{"formula": "SnGeSb4Te8", "sg": "No. 12", "case": "(100) plane strained biaxially by +2%", "xc": "rev-vdW-DF2", "cell length a [angstrom]": 26.93, "lattice constant b [angstrom]": 4.416, "c-axis lattice parameter [angstrom]": 7.668, "mass density [g/cm3]": 6.218, "average nearest-neighbor distance ⟨d_NN⟩ [angstrom]": 3.049, "minimum distance from Sb to its nearest neighbors [angstrom]": 3.025}
{"formula": "Zn3Fe4O6F6", "sg": "I-42m", "xc": "r2SCAN meta-GGA", "max. atomic spin moment m_s [μ_B]": 3.890}
{"formula": "α-cristobalite GeO2", "case": "(001) plane strained biaxially by +1%", "xc": "DFT (PBE)", "calculated smallest direct gap [eV]": 3.095, "experiment": "unstrained GeO2 (rutile, P42/mnm): band gap 4.68 eV (10 K, optical absorption)"}
{"formula": "lithium bismuth niobium oxide (Li2BiNbO6)", "sg": "No. 83", "case": "pressure: 16 GPa", "xc": "r2SCAN meta-GGA", "cell length a [angstrom]": 5.296, "c-axis lattice parameter [angstrom]": 3.912, "mass density [g/cm3]": 6.230, "average nearest-neighbor distance ⟨d_NN⟩ [angstrom]": 2.017, "minimum distance from Li to its nearest neighbors [angstrom]": 2.308, "d_max from Li to its first coordination shell [angstrom]": 2.308}
{"formula": "strontium bismuth niobium oxide (Sr2BiNbO6)", "sg": "No. 25", "case": "lattice parameters set to Ba2BiNbO6 values", "xc": "DFT (PBEsol)", "calculated band-gap energy [eV]": 1.52}
{"formula": "B4N3P", "sg": "No. 8", "xc": "DFT (PBEsol)", "electron band mass [m_e]": 0.43}
{"formula": "magnesium zinc oxide (Mg2ZnO3)", "sg": "No. 71", "case": "(010) plane strained biaxially by +2%", "xc": "DFT (PBE)", "cell length a [angstrom]": 3.089, "lattice constant b [angstrom]": 4.206, "c-axis lattice parameter [angstrom]": 9.254, "mass density [g/cm3]": 4.474, "average nearest-neighbor distance ⟨d_NN⟩ [angstrom]": 2.103, "minimum distance from O to its nearest neighbors [angstrom]": 2.103}
{"formula": "TbCoGa5 intermetallic", "sg": "No. 123", "case": "(100) plane strained biaxially by +1.2%", "xc": "PET-OMat-S (machine-learned potential)", "E(ε) − E(0) [meV atom⁻¹]": 2.995, "⟨σ_∥⟩ (tension positive) [GPa]": 2.135}
{"formula": "Pt2GeNi", "sg": "No. 31", "xc": "DFT (PBE)", "formation energy [eV/atom]": -0.19}
{"formula": "SnSi2CGe2", "sg": "No. 156", "case": "pressure: 8 GPa", "xc": "rev-vdW-DF2", "cell volume per atom [Å^3/atom]": 16.6}
{"formula": "tantalum manganese boride (TaMn2B6)", "sg": "No. 191", "xc": "DFT (PBEsol)", "mass density [g/cm3]": 8.298, "average nearest-neighbor distance ⟨d_NN⟩ [angstrom]": 1.925, "cell length a [angstrom]": 3.016, "c-axis lattice parameter [angstrom]": 9.038, "Mn-site bond length averaged over the 12 nearest neighbours [angstrom]": 2.250}
{"formula": "MgGeN2", "sg": "No. 156", "xc": "DFT (PBEsol)", "K_0 [GPa]": 138}
{"formula": "gallium telluride (GaTe)", "sg": "No. 194", "case": "lattice parameters set to GaSe values", "xc": "PBE+D3(BJ)", "density of electronic states g(E) within roughly 0.2 eV on either side of the Fermi level [states/eV per atom]": 0.059}
{"formula": "WMoN2", "sg": "P3m1", "case": "+0.75% uniaxial strain along [0001]", "xc": "MACE-MPA-0 (machine-learned potential)", "cell volume per atom [Å^3/atom]": 11.9}
{"formula": "geversite (PtSb2)", "xc": "DFT (PBE)", "mass density [g/cm3]": 10.39, "average nearest-neighbor distance ⟨d_NN⟩ [angstrom]": 2.713, "cell length a [angstrom]": 6.546, "Pt-site bond length averaged over the 6 nearest neighbours [angstrom]": 2.713, "experiment": "density 10.964 g/cm³ (300 K), a = 6.44 Å"}
{"formula": "ordered Ge0.75Si0.25", "sg": "No. 160", "case": "(0001) plane strained biaxially by -2.25%", "xc": "DFT (PBEsol)", "remark": "without LO-TO splitting", "highest phonon wavenumber at q = 0 (without LO–TO splitting) [cm⁻¹]": 411}
{"formula": "ZrSn4S8Se2", "sg": "P3m1", "case": "+0.5% biaxial strain in the (0001) plane", "xc": "PET-OMat-S+D3(BJ) (machine-learned potential)", "E(ε) − E(0) [meV atom⁻¹]": 0.540, "⟨σ_∥⟩ (tension positive) [GPa]": 0.740}
{"formula": "CaCu2O2", "sg": "I41/amd", "xc": "r2SCAN meta-GGA", "cell volume per atom [Å^3/atom]": 13.1}
{"formula": "Y5Ni2Bi intermetallic", "sg": "No. 140", "xc": "DFT (PBEsol)", "cell length a [angstrom]": 7.599, "c-axis lattice parameter [angstrom]": 13.34, "mass density [g/cm3]": 6.647, "average nearest-neighbor distance ⟨d_NN⟩ [angstrom]": 2.897}
{"formula": "ordered GaSe0.5S0.5", "case": "2D form", "xc": "DFT (PBEsol)", "calculated smallest direct gap [eV]": 2.359}
{"formula": "HfTiN2", "sg": "Pmmn", "xc": "MACE-MPA-0 (machine-learned potential)", "K_0 [GPa]": 274}
{"formula": "InSbSeTe2", "sg": "No. 160", "case": "uniaxial strain ∥ [1-100]: -1.5%", "xc": "PET-OMat-S+D3(BJ) (machine-learned potential)", "E(ε) − E(0) [meV atom⁻¹]": 0.872, "tension-positive uniaxial stress [GPa]": -0.606}
{"formula": "ordered Ga0.5Al0.5P", "sg": "No. 160", "xc": "r2SCAN meta-GGA", "v_t (polycrystal) [km s⁻¹]": 4.132, "Debye temperature (elastic) [K]": 499.8}
{"formula": "TiNbN2", "sg": "P4/mmm", "xc": "r2SCAN meta-GGA", "remark": "doubtful", "⟨v_F⟩ [10⁵ m/s]": 7.648}
{"formula": "Ti2CN", "sg": "No. 25", "xc": "TPSS", "density of electronic states g(E) within roughly 0.4 eV on either side of the Fermi level [states/eV per atom]": 0.306}
{"formula": "cerussite (PbCO3)", "xc": "DFT (PBEsol)", "calculated smallest direct gap [eV]": 3.252, "experiment": "band gap 4.4 eV"}
{"formula": "Pt4GeSi", "sg": "C2/m", "xc": "r2SCAN meta-GGA", "formation energy [eV/atom]": -0.60}
{"formula": "aluminum fluoride (AlF3)", "sg": "No. 221", "xc": "DFT-LDA", "remark": "doubtful", "orientationally averaged effective hole mass (harmonic average) [m_e]": 2.540}
{"formula": "titanium bismuth iron oxide (TiBiFe2O6)", "sg": "No. 146", "case": "(11-20) plane strained biaxially by -2%", "xc": "DFT (PBEsol)", "c-axis lattice parameter [angstrom]": 13.78, "mass density [g/cm3]": 6.982, "average nearest-neighbor distance ⟨d_NN⟩ [angstrom]": 1.977, "minimum distance from Ti to its nearest neighbors [angstrom]": 1.930, "d_max from Ti to its first coordination shell [angstrom]": 2.057, "relative change in the (11-20) interplanar spacing [%]": 2.102}
{"formula": "SnHfO2S", "sg": "No. 123", "xc": "AM05", "orientationally averaged effective hole mass (harmonic average) [m_e]": 0.118}
{"formula": "lithium indium scandium oxide (Li2InScO4)", "sg": "No. 164", "xc": "MACE-MPA-0 (machine-learned potential)", "lowest optical-branch frequency at the BZ center (negative for an imaginary mode) [cm⁻¹]": -132.3}
{"formula": "titanium niobium molybdenum silicide (TiNbMoSi6)", "sg": "No. 3", "case": "(001) plane strained biaxially by +2.25%", "xc": "DFT (PBEsol)", "density of electronic states g(E) within roughly 0.2 eV on either side of the Fermi level [states/eV per atom]": 0.341, "E(ε) − E(0) [meV atom⁻¹]": 18.70, "⟨σ_∥⟩ (tension positive) [GPa]": 9.444}